First-principles data

Formula, Space group, Case, Method, Remark, Result, measured
TaAuO4, "P2/c, monoclinic", -, DFT (r2SCAN), -, enthalpy of formation -1.8 eV atom⁻¹, -
Co5Y4NaC5, "P42/m, tetragonal", -, DFT (r2SCAN), -, magnetic moment 0.0 μB/atom, -
Pd2TaGe3, "P212121, orthorhombic", -, DFT (r2SCAN), -, theoretical energy gap 0.0 eV, -
Zn2MnHf, "P3m1, trigonal", -, DFT (r2SCAN), the magnetic order is undecided, magnetic moment 0.1 μB/atom, -
ScNiSe, "P2/m, monoclinic", -, r2SCAN+rVV10, the magnetic order is undecided, magnetic moment 0.1 μB/atom, -
Ta3SrO4, "Cmmm, orthorhombic", -, DFT (r2SCAN), -, mean atomic volume 14 Å³/atom, -
Cr2O3H3Cl3, "Fdd2, orthorhombic", -, r2SCAN+U, the magnetic order is undecided, maximum local magnetic moment 2.47 Bohr magnetons; saturation magnetization 0.45 T; energy gain of the FM state over the most stable alternative spin configuration 0.0 meV per magnetic atom, -
In2NiSb3, "I4cm, tetragonal", -, r2SCAN+rVV10, -, mean atomic volume 24 Å³/atom, -
Pt3NiCoMo2, "Cmcm, orthorhombic", -, DFT (r2SCAN), -, ρ 15.09 g/cc; decomposition energy ΔEd (compound minus competing phases) 79 meV atom⁻¹; cohesive energy 5.58 eV atom⁻¹; electronic DOS g(EF) 0.80 per eV per atom, -
SrYGaTe4, Pnma, -, DFT (r2SCAN), -, enthalpy of formation -1.3 eV atom⁻¹, -
CoS, P63mc, -, r2SCAN+rVV10, -, mean atomic volume 18 Å³/atom, CoS (P63/mmc): volume = 12.66 Å³/atom (diffraction)
LaO(O2), Cmcm, -, DFT (r2SCAN), the magnetic order is undecided, magnetic moment 0.0 μB/atom, -
La4As3, "I-43d, cubic", (111)-oriented surface, DFT (r2SCAN), -, γ_surf 1.0 J/m2, -
NiIrSn, P63/mmc, -, DFT (r2SCAN), -, enthalpy of formation -0.1 eV atom⁻¹, -
WAlSr3N5, "P21, monoclinic", -, DFT (r2SCAN), -, mean atomic volume 17 Å³/atom, -
Ti8MnB18, R-3m, -, DFT (r2SCAN), -, maximum local magnetic moment 3.14 Bohr magnetons; saturation magnetization 0.17 T; magnitude of the spin polarization at the Fermi level 38 %; energy gain of the FM state over the most stable alternative spin configuration 16 meV per magnetic atom, -
Pd12Mn3Ta, "P4/mmm, tetragonal", (001)-oriented surface, DFT (r2SCAN), -, γ_surf 1.6 J/m2, -
lead fluoride, "P63/mmc, hexagonal", -, DFT (r2SCAN), -, magnetic moment 0.0 μB/atom, -
magnesium metasilicate, "P63/mmc, hexagonal", -, hybrid DFT (HSE06), -, theoretical min. direct gap 5.68 eV, "MgSiO3 (enstatite, Pbca): band gap = 8.8 eV (300 K, normal-incidence specular reflectance)"
CoBiBa2O5, "P-1, triclinic", -, r2SCAN+U, -, enthalpy of formation -2.1 eV atom⁻¹, -
CuV2S4, F-43m, -, DFT (r2SCAN), -, magnetic moment 0.4 μB/atom, -
B8 magnesium telluride, -, -, r2SCAN+rVV10, -, magnetic moment 0.0 μB/atom, -
Mn24Pd5, C2, -, DFT (r2SCAN), -, ρ 7.38 g/cc; decomposition energy ΔEd (compound minus competing phases) 88 meV atom⁻¹; cohesive energy 3.48 eV atom⁻¹; electronic DOS g(EF) 0.54 per eV per atom, -
copper metasilicate, "Pmma, orthorhombic", -, r2SCAN+U, -, shear modulus μ 29 GPa; Young's modulus 73 GPa, -
TcRuCa2O6, "P21/c, monoclinic", -, DFT (r2SCAN), -, magnetic moment 0.0 μB/atom, -
tetragonal germanium dioxide, -, -, G₀W₀@r2SCAN, -, "smallest direct energy gap from single-shot GW with r²SCAN orbitals and eigenvalues 4.50 eV; Eg,dir − Eg (G0W0 on r2SCAN) 0.00 eV", band gap = 4.68 eV (rutile)
SnPtS2, "Pc, monoclinic", -, r2SCAN+rVV10, -, ρ 7.47 g/cc; decomposition energy ΔEd (compound minus competing phases) 45 meV atom⁻¹; cohesive energy 4.48 eV atom⁻¹, -
CrAuCuO5, "Pna21, orthorhombic", -, r2SCAN+U, the magnetic order is undecided, maximum local magnetic moment 0.86 Bohr magnetons; saturation magnetization 0.05 T; energy gain of the FM state over the most stable alternative spin configuration -6 meV per magnetic atom, -
FeCs3I3Br2F, "Pc, monoclinic", -, r2SCAN+U, -, mean atomic volume 42 Å³/atom, -
Bi2Cr2Ca, "I4/mmm, tetragonal", -, DFT (r2SCAN), -, mean atomic volume 25 Å³/atom, -
Li2CuAs, F-43m, -, DFT (r2SCAN), -, enthalpy of formation -0.5 eV atom⁻¹, -
MnTh2N4, I4/mmm, -, PBEsol+DMFT at 600 K, -, magnetic-ion contribution to the states at the poorer edge of the DMFT gap (0 if there is no gap or a wide band sets it) 0.00 %, -